First-principles data

Compound	Space group	Case	experiment	Method	Remark	Result
PdS2 (palladium disulfide)	Pa-3	on the lattice of PdSe2	-	DFT-LDA	-	electronic DOS in a window of about ±0.4 eV centered on the Fermi energy 0.600 states/eV per atom
Ca2BiNbO6	Pmm2	-	-	SevenNet-0 (machine-learned potential)	-	V/N 17 A^3/atom
fcc ruthenium metal	-	-	Ru (P63/mmc): volume = 13.57 Å³/atom (diffraction)	DFT (PBE)	-	V/N 14 A^3/atom
SrF2 (strontium difluoride)	Pmc21	-	-	DFT (PBEsol)	-	calculated band gap 5.9 eV
Zr2CN	C2/c	-	-	DFT (PBE)	-	V/N 13 A^3/atom
ZnIn2Se4 (zinc indium selenide)	Ama2	-	-	r2SCAN meta-GGA	doubtful: it includes the strain energy of another functional's geometry	energy difference ΔE with respect to the I-4 ordered configuration 12.19 meV per atom
MnSbS3	R-3	-2.4% biaxial strain in the (0001) plane	-	HSE06 hybrid DFT	-	calculated band gap 0.5 eV
CuTaS3	Amm2	-	-	PET-OMat-S (machine-learned potential)	-	E_form -0.4 eV atom⁻¹